First-principles data

formula; symmetry; system; functional; remark; result; measured
Zn2SiO4; R-3; substitutional Ga on the Zn site (site 2 of 2), 1-in-12 replacement; DFT-LDA; doubtful: it includes the strain energy of another functional's geometry; substitution energy E_sub 0.8 eV; -
Ti6GeSi2(10-10) slab; P-62m; 5.9 Å thin film; SG4; -; WF 4.0 eV; -
Bi2Ir; C2/m; -; vdW-DF-C09; -; mean density of states in a window of roughly ±0.2 eV centred on EF 0.503 states/eV per atom; -
MoPt2-type Pt2W; -; substitutional Y on the Pt site, 1-in-18 replacement; AM05; -; mean density of states in a window of roughly ±0.4 eV centred on EF 0.609 states/eV per atom; -
In6IrSe2S; P1; substitutional Sn on the In site (site 6 of 6), 5.56% Sn substitution; HSE06 hybrid DFT; doubtful: the average over energy may be far from the value at the Fermi level itself, and can even change the other way; mean density of states in a window of roughly ±0.4 eV centred on EF 0.131 states/eV per atom; -
Zn3Fe; I4/mmm; -; DFT (PBEsol); -; net magnetic moment μ 0.3 Bohr magnetons per atom; -
CoNb3Ta5; Imm2; -; r2SCAN meta-GGA; -; "mean density of states in a window of roughly ±0.4 eV centred on EF 0.944 states/eV per atom; mixing energy relative to Ta8Co and Nb8Co in the I4/mmm structure 4.914 meV per atom"; -
CaSr3Pd; Fmm2; -; DFT-LDA; -; mean density of states in a window of roughly ±0.4 eV centred on EF 0.602 states/eV per atom; -
ZnIr7; Fm-3m; neutral Zn on the Ir site (next to 12 Ir), Ir-rich limit, 32-atom supercell; DFT (PBEsol); doubtful; E_form 0.7 eV; -
Yb7Au3; P63mc; Zr substituting for Yb (site 1 of 3), 1 in 28; r2SCAN meta-GGA; -; "lattice constant a 10.05 Å; unit cell dimension c 6.413 Å; average distance from the dopant site to its 3 nearest neighbors 2.836 Å; change in average atomic volume -1.222 %"; -
Nb5Se4; I4/m; Ca substituting for Nb (12-fold site), 1 in 15; DFT (PBEsol); -; substitution energy E_sub 1.5 eV; -
NiCdRb2F6; Fm-3m; substitutional Cu on the Ni site, 1-in-4 replacement; DFT-LDA; not the ground state; "net μ_spin per cell 7 μ_B; maximum site-projected spin moment 1.672 μ_B"; -
In7GaP5As3; P3m1; neutral In vacancy (site 1 of 7), 48-atom cell; r2SCAN meta-GGA; -; "mean radial shift ⟨Δr⟩ of the defect's first neighbours (negative if inward) -0.261 Å; maximum host-atom displacement 0.437 Å"; -
cubic perovskite NbBaO3; -; -; MS2; -; mean density of states in a window of roughly ±0.4 eV centred on EF 0.257 states/eV per atom; -
Ru2BaO6(100) slab; Pbam; 9.0 Å thin film; HSE06 hybrid DFT; doubtful; WF 5.1 eV; -
β-CuB4O7; -; substitutional Al on the B site (site 2 of 2), 1-in-16 replacement; r2SCAN+D3(BJ)-ATM; doubtful: it includes the strain energy of another functional's geometry; substitution energy E_sub -0.3 eV; -
LuYSb2O8; C2; -; TASK; -; computed band gap 3.8 eV; -
BaSn3; I4/mmm; -; r2SCAN meta-GGA; -; mean atomic volume 32 Å^3/atom; BaSn3 (P63/mmc): volume 30.93 Å³/atom (120 K, diffraction)
AuKBr6; P-1; neutral K-site vacancy, 32 atoms per supercell; DFT (PBEsol); doubtful: the moment doesn't fit the electron count, so bands are partly filled on this k-mesh; "net μ_spin per cell 0.664 μ_B; maximum site-projected spin moment 0.048 μ_B"; -
Ga6Cu4La; P-6m2; -; r2SCAN+D4; -; mean density of states in a window of roughly ±0.4 eV centred on EF 0.300 states/eV per atom; -
Au4LaBa; I-4m2; substitutional Zn on the Au site (site 1 of 2), 1-in-20 replacement; PET-MAD-S 1.6 (machine-learned potential); -; substitution energy E_sub 0.3 eV; -
ZnSe; P4/nmm; -; r2SCAN+rVV10+SOC; -; computed band gap 2.0 eV; ZnSe (F-43m): band gap 2.6 eV (300 K)
Pt3Co(11-20) slab; R-3m; 13.6 Å thin film; DFT (PBEsol); -; WF 5.1 eV; -
Sn4Cd2Pb2TeS7; Cm; -; r2SCAN meta-GGA; doubtful: it includes the strain energy of another functional's geometry; mixing energy relative to PbCdSn2Te4 and PbCdSn2S4 in the Imma structure 6.561 meV per atom; -